Compound, Symmetry, System, Method, Remark, Result, experiment
B2 PdCu, "Pm-3m, cubic", -, PBE, doubtful, density of states within about 0.4 eV of the Fermi level 0.659 states/eV per atom, -
tin(II) oxide, -, free-standing 2D crystal, HSE06, doubtful: this k-mesh is coarse for a metal, ionization potential 6.09 eV, -
GaInSc4Bi2N8, "Cmmm, orthorhombic", -, SevenNet-0 (machine-learned potential), -, bulk modulus 184 GPa, -
Sn2AgAu2, "I41/amd, tetragonal", -, PBE, -, density of states within about 0.2 eV of the Fermi level 0.349 states/eV per atom, -
AlInPSb, "P3m1, trigonal", -, PET-OMAD-S (machine-learned potential), -, lowest optical phonon at the zone centre (negative if imaginary) 46.50 cm⁻¹, -
Nb6C5N, "C2/m, monoclinic", -, LDA, -, density of states within about 0.4 eV of the Fermi level 0.353 states/eV per atom, -
Pt4Mn3Al, Im-3m, on the lattice of Ni4Mn3Al, r²SCAN, -, density of states within about 0.2 eV of the Fermi level 0.469 states/eV per atom; spin polarisation near the Fermi level -39.18 %; largest spin moment on one atom 3.782 μB, -
ZrHfBa2O6, "P4/mmm, tetragonal", -, MACE-MPA-0 (machine-learned potential), -, volume 15.1 Å³ per atom, -
rock-salt indium monoantimonide, -, -0.5% uniaxial strain along [111], PBEsol, -, "energy relative to the unstrained cell -0.026 meV/atom; uniaxial stress, positive in tension -0.026 GPa", -
ordered CuCl0.5I0.5, "R-3m, rhombohedral", -, LDA, -, density 6.590 g/cm³; mean distance to the nearest neighbour 2.595 Å; lattice constant a 3.781 Å; lattice constant c 17.67 Å; mean distance from the Cu site to its 6 nearest neighbours 2.636 Å, -
InGaSbAs3, P3m1, -, PBE, -, volume 28.7 Å³ per atom, -
L12 In3Sc, -, -, vdW-DF-C09, -, volume 22.3 Å³ per atom, volume 22.18 Å³/atom (diffraction)
anatase (titanium(IV) oxide), -, "-3% biaxial strain in the (110) plane, other dimensions held", GFN1-xTB (tight binding), -, calculated band gap 1.68 eV, "unstrained TiO2 (anatase, I41/amd): band gap 3.2 eV (bulk value)"
TiInScSiO7, "P1, triclinic", -, MACE-MPA-0 (machine-learned potential), -, volume 13.0 Å³ per atom, -
SnGeSe4, P2/m, -1% uniaxial strain along [001], PBE+D3(BJ), -, "energy relative to the unstrained cell 0.730 meV/atom; uniaxial stress, positive in tension -0.949 GPa", -
GaAgNiMn, "P4mm, tetragonal", -, PBE, -, formation energy -0.01 eV per atom, -